SnSe (Pnma)
functional: HSE06+D3
calculated E_gap: 0.2 eV
lab value: band gap = 0.9 eV (orthorhombic GeS type)